DFT results

## CNa$_4$O$_6$Zr [C2], (100)-oriented surface, film thickness 14.0 Å
HSE06@PBE results
ionization potential: 5.71 eV

## NiAs-type CuSn [P6$_3$/mmc], (10$\bar{1}$0)-oriented surface, film thickness 7.1 Å
PET-OMat-S (machine-learned potential) results
surface energy: 0.69 J/m²

## AlNb [P$\bar{6}$m2]
DFT (PBEsol) results
remark: doubtful: it includes the strain energy of another functional's geometry
formation energy: -0.18 eV per atom

## monoclinic InSe [C2/m], freestanding sheet, 2L
r²SCAN+D3(BJ) results
cleavage energy: 0.41 J/m²

## C$_5$Si$_4$Sn [Cm], neutral vacant silicon site (Va$_{\mathrm{Si}}$) (site 3 of 4), 30-atom simulation cell
DFT (PBEsol) results
remark: doubtful
net spin moment of the cell: 1.926 μB

## Ba$_2$O$_6$SnZr [P4/mmm], substitutional bismuth impurity at the tin site (Bi$_{\mathrm{Sn}}$), 1 in every 4 substituted
DFT (PBE) results
lattice constant a: 5.990 Å
lattice constant c: 4.255 Å
mean distance from the doped site to its 6 nearest neighbours: 2.208 Å
change in volume per atom: 2.302 %

## CdHgSSe [P3m1]
DFT (r2SCAN) results
volume: 27.4 Å³ per atom

## 1T-Se$_2$Sn, freestanding sheet, 3L
PBE+D3 results
calculated band gap: 0.61 eV
expt.: bulk Se2Sn (1T layered hexagonal (trigonal), P-3m1): band gap 1.0 eV (optical absorption)

## NaLiTaNbO6 [R3]
DFT (PBE) results
elastic Debye temperature: 357.3 K

## epsilon-NTa [P$\bar{6}$2m], (10$\bar{1}$0)-oriented surface, film thickness 15.0 Å
optB88-vdW results
density of states within about 0.2 eV of the Fermi level: 0.366 states/eV per atom

## CoFe$_2$Mn [P4/mmm]
DFT (PBE) results
density of states at the Fermi level: 1.010 states/eV per atom
mean Fermi velocity: 2.146 10⁵ m/s
spin polarisation near the Fermi level: 8.92 %
largest spin moment on one atom: 2.307 μB

## LiNiOS [R3m], (11$\bar{2}$0)-oriented surface, film thickness 9.1 Å
PBE+U results
density of states within about 0.2 eV of the Fermi level: 0.337 states/eV per atom

## GeSiTi [F222], (110)-oriented surface, film thickness 8.4 Å
DFT (PBEsol) results
work function: 4.07 eV

## WC-type NNb [P$\bar{6}$m2], (11$\bar{2}$0)-oriented surface, film thickness 5.9 Å
DFT (PBEsol) results
mean distance to the nearest neighbour: 2.103 Å
distance between the film's outermost nuclei: 4.196 Å
shortest distance between two atoms: 2.044 Å

## BaH$_3$NO$_6$Sr [P$\bar{6}$]
MACE-MPA-0 (machine-learned potential) results
volume: 12.8 Å³ per atom

## Ge$_5$SSe$_2$Te$_2$ [R3m], (11$\bar{2}$0)-oriented surface, film thickness 6.0 Å
DFT (PBEsol) results
electron affinity: 4.32 eV